Calculated properties

With GFN1-xTB (tight binding), we obtain for ordered Sn₀.₅Ge₀.₅ (Amm2, No. 38) (-0.5% uniaxial strain along [100]) a volume of 20.1 Å³ per atom. In the lab, unstrained TiSe2 (P-3m1) shows a volume of 21.80 Å³/atom (diffraction). With r²SCAN+D3(BJ), we obtain for 1T-titanium diselenide (-0.75% uniaxial strain along [11-20]) a volume of 21.7 Å³ per atom. Calculations on ordered In₀.₆Al₀.₄P₀.₂Sb₀.₈ (Cm, No. 8) with DFT (PBEsol) yield a volume of 30.1 Å³ per atom. With PET-OMAD-S (machine-learned potential), we obtain for NaLiZnTe₂ (I4̄m2, No. 119) a volume of 25.7 Å³ per atom. Calculations on Mn₃Fe₃Co₂Pd₂ (P4mm, No. 99) with DFT (PBEsol) yield a volume of 12.1 Å³ per atom. With rev-vdW-DF2, we obtain for Sb₃S₃O₂ (I4/mmm, No. 139) (-3% biaxial strain in the (001) plane) a volume of 18.5 Å³ per atom. Calculations on BaPtSi3 (I4mm) (-1.5% biaxial strain in the (001) plane) with DFT (PBEsol) yield a volume of 18.8 Å³ per atom. With SevenNet-0 (machine-learned potential), we obtain for UAu₂Ge₂ (I4/mmm, No. 139) (remark: not the ground state) a volume of 20.1 Å³ per atom. Calculations on Mg₂CuInSe₄ (I4̄, No. 82) (at 6 GPa) with PET-OMAD-S (machine-learned potential) yield a volume of 22.9 Å³ per atom. Measurements on unstrained FeB4 (Pnnm) find a volume of 7.28 Å³/atom (diffraction). Calculations on orthorhombic iron tetraboride (-3% biaxial strain in the (001) plane) with PET-OMat-S (machine-learned potential) yield a volume of 6.8 Å³ per atom. Calculations on Sc₂Bi₂Sb₂Te₉ (Cm, No. 8) (at 2 GPa) with PET-MAD-S 1.6+D3(BJ) (machine-learned potential) yield a volume of 30.7 Å³ per atom. With hybrid DFT (HSE06), we obtain for ordered MgSe₀.₁₂₅Te₀.₈₇₅ (Pmm2, No. 25) (+3% uniaxial strain along [010]) a volume of 33.0 Å³ per atom.